DFT results

With optB86b-vdW, we obtain for scheelite hafnium germanate a bulk modulus B of 229 GPa. When it is measured, the bulk modulus is 242 GPa. Calculations on CrO2Pd delafossite with PBE+U yield a bulk modulus B of 168 GPa. Calculations on dreyerite (BVO) with r2SCAN+D4 yield a bulk modulus B of 128 GPa. In experiments on BiVO4 (C2/c), the bulk modulus is 150 GPa. With HSEsol, we obtain for kieserite-type FeSO4·H2O a bulk modulus B of 53 GPa. When it is measured, the bulk modulus is 45.2 GPa (high-pressure XRD). Calculations on chalcopyrite ZGP (I-42d) with RPBE yield a bulk modulus B of 68 GPa. Measurements on it find a bulk modulus of 79 GPa (energy-dispersive x-ray diffraction in a diamond anvil cell). Calculations on fluorite CdF2 (Fm-3m) with PBEsol, Reuss's bound at 300 K, on the crystal relaxed again in that yield a bulk modulus B of 99 GPa. As measured, it has a bulk modulus of 105.4 GPa (adiabatic). Calculations on Mn5O12Si3 garnet with r2SCANh yield a bulk modulus B of 158 GPa. As measured, it has a bulk modulus of 151.6 GPa (garnet (blythite), isothermal, high-pressure X-ray diffraction). Calculations on Ta2AlC MAX phase (P63/mmc) with revPBE+D3 yield a bulk modulus B of 214 GPa. Experimentally, it has a bulk modulus of 251 GPa (MAX phase). With rVV10, we obtain for rhombohedral B4C (R-3m) a bulk modulus B of 225 GPa. Measurements on it find a bulk modulus of 247 GPa. With PET-OMat, Reuss's bound at 300 K, on a structure that the potential relaxed and DFT didn't, we obtain for FeGeH6O6 (P1) a bulk modulus B of 69 GPa. In experiments on FeGeH6O6 (tetragonal stottite, P42/n), the bulk modulus is 78.4 GPa (single crystal, 300 K, high-pressure single-crystal X-ray diffraction). Calculations on β-lithium gallium oxide with r2SCAN+rVV10 yield a bulk modulus B of 98 GPa. Calculations on niobium triselenide (P2_1/m) with LDA yield a bulk modulus B of 51 GPa. With LDA, we obtain for HoPO4 (I41/amd) a bulk modulus B of 173 GPa. Experiment gives it a bulk modulus of 152 GPa (zircon, single crystal, 300 K, high-pressure single-crystal XRD). With revPBE+D3, Reuss's bound, as under hydrostatic pressure, we obtain for mullite-type AlBO4Pb a bulk modulus B of 76 GPa. Calculations on CuSe3Br (Pmna) with r2SCAN+D4 yield a bulk modulus B of 24 GPa. Calculations on nickel(II) orthosilicate (Fd-3m) with optB86b-vdW yield a bulk modulus B of 212 GPa. In experiments on it, the bulk modulus is 223 GPa (powder X-ray diffraction under hydrostatic pressure). With MS2, we obtain for trigonal magnesium bismuthide a bulk modulus B of 41 GPa. Experimentally, Mg3Bi2 (P-3m1) has a bulk modulus of 37 GPa (trigonal CaAl2Si2-type, 300 K, equation of state fit to powder XRD). Calculations on kagome-staircase nickel orthovanadate with HSE06 yield a bulk modulus B of 141 GPa. In the lab, it shows a bulk modulus of 139 GPa (orthorhombic kagome staircase, 298 K, third-order Birch-Murnaghan fit, synchrotron X-ray diffraction). With RPBE, we obtain for cerium hexaboride (Pm-3m) a bulk modulus B of 161 GPa. Experiment gives CeB6 (Pm-3m) a bulk modulus of 168 GPa (simple cubic hexaboride, 300 K, ultrasound). Calculations on HT-LCO with vdW-DF-cx yield a bulk modulus B of 156 GPa. When LiCoO2 (R-3m) is measured, the bulk modulus is 141 GPa (layered rhombohedral (O3), powder, 300 K, high-pressure synchrotron XRD). With HSE06+D3, we obtain for RTP (rubidium titanyl phosphate) a bulk modulus B of 95 GPa. Calculations on L12 scandium trialuminide with r²SCAN yield a bulk modulus B of 94 GPa. Measurements on ScAl3 (Pm-3m) find a bulk modulus of 91.5 GPa (L12 ordered cubic, 298 K). With vdW-DF-cx, we obtain for europium(II) oxide (Fm-3m) a bulk modulus B of 110 GPa. When it is measured, the bulk modulus is 92 GPa. Calculations on orthorhombic perovskite lanthanum gallate with r2SCAN+rVV10, under hydrostatic pressure yield a bulk modulus B of 184 GPa. As measured, it has a bulk modulus of 165 GPa (second-order Birch-Murnaghan fit to published V-P data).